DFT results

Crystal; Symmetry; Case; experimental value; Method; Result
TiZrHfN₃; Imm2, No. 44; -; -; r2SCAN; "unit cell dimension a 3.160 Å; length of lattice vector b 4.466 Å; c lattice constant 9.473 Å"
beta-NaFeO2-type ZnGeN₂; -; -; a = 6.45, b = 5.462, c = 5.193 Å (ordered orthorhombic, wurtzite-derived, powder X-ray diffraction, on the paper's own axes); LDA; "unit cell dimension a 5.405 Å; length of lattice vector b 6.351 Å; c lattice constant 5.148 Å; crystallographic density D_x 6.240 g/cm3; average nearest-neighbor distance 1.885 Å; mean nearest-neighbour (NN) distance of germanium for a coordination number of 4 1.853 Å"
ordered Zr₀.₅Ti₀.₅Si; -; slab model of the (100) surface, about 7 Å thick (on the ordered crystal's own axes); -; PBEsol; "unit cell dimension a 5.140 Å; length of lattice vector b 6.697 Å; average nearest-neighbor distance 2.491 Å; vertical distance between the top and bottom atoms 5.713 Å"
BiSbN₂F₂; C2/c, No. 15; -; -; PBE+D3(BJ); "unit cell dimension a 7.164 Å; length of lattice vector b 11.76 Å; c lattice constant 5.493 Å"
Ga₂InAs₃; Imm2, No. 44; -; -; PBE; "unit cell dimension a 4.159 Å; length of lattice vector b 12.49 Å; c lattice constant 5.903 Å; crystallographic density D_x 5.187 g/cm3; average nearest-neighbor distance 2.515 Å; separation of the closest pair of atoms 2.489 Å"
Hf₄C₃N; Pm3̄m, No. 221; Ta_Hf center (next to 6 C), 1 in 16; -; r2SCAN; "unit cell dimension a 4.591 Å; doped-site bond distance d_avg, averaged over the 6 nearest neighbours 2.262 Å; per-atom volume change ΔV/V_0 -0.793 %"
SbPO5; C2/c; -; a = 6.791, b = 8.033, c = 7.046 Å (diffraction structure determination, on the paper's own axes); PBE; "unit cell dimension a 6.887 Å; length of lattice vector b 8.207 Å; c lattice constant 7.124 Å; crystallographic density D_x 4.276 g/cm3; average nearest-neighbor distance 1.665 Å; conventional unit cell angle β 116.1 degrees"
NbHfCN; R3m, No. 160; -; -; PBEsol; "unit cell dimension a 3.162 Å; c lattice constant 15.59 Å"
ordered Hf₀.₅Zr₀.₅O₂; Pc, No. 7; -; -; PBEsol; "unit cell dimension a 5.047 Å; length of lattice vector b 5.027 Å; c lattice constant 5.231 Å"
CdGa2GeN4; I-4; In substituting for Cd, under +1.5% of biaxial strain in the (001) plane, 1 in 4; -; PBEsol; "unit cell dimension a 4.660 Å; c lattice constant 9.142 Å; doped-site bond distance d_avg, averaged over the 4 nearest neighbours 2.158 Å; per-atom volume change ΔV/V_0 0.712 %"
BiSbTe3; -; Hg substituting for Sb in a sheet, 1 in 4; -; PBEsol; "unit cell dimension a 4.275 Å; length of lattice vector b 7.417 Å; vertical distance between the top and bottom atoms 7.601 Å; doped-site bond distance d_avg, averaged over the 6 nearest neighbours 3.332 Å; per-atom area change ΔA/A_0 -0.187 %"
CdZnTe2; P3m1; -; -; PBE; "unit cell dimension a 4.513 Å; c lattice constant 7.459 Å"
GaAlN2; P3m1; -; -; PBE; "unit cell dimension a 3.172 Å; c lattice constant 5.143 Å"
ordered GaAs₀.₅Sb₀.₅; Pmm2, No. 25; Ge_As center (site 1 of 2), 1 in 6; -; PBE; "unit cell dimension a 4.225 Å; length of lattice vector b 12.72 Å; c lattice constant 5.988 Å; doped-site bond distance d_avg, averaged over the 4 nearest neighbours 2.490 Å; per-atom volume change ΔV/V_0 -0.265 %"
AgSrSeF; P4/nmm, No. 129; As_Se center, 25% As; -; PBE; "unit cell dimension a 4.200 Å; c lattice constant 9.422 Å; doped-site bond distance d_avg, averaged over the 4 nearest neighbours 2.674 Å; per-atom volume change ΔV/V_0 0.501 %"
BeZnS2; P3m1; As substituting for S (next to 3 Be and 1 Zn), under -3% of biaxial strain in the (0001) plane, 1 in 18; -; PBE; "unit cell dimension a 3.531 Å; c lattice constant 6.158 Å; doped-site bond distance d_avg, averaged over the 4 nearest neighbours 2.256 Å; per-atom volume change ΔV/V_0 0.687 %"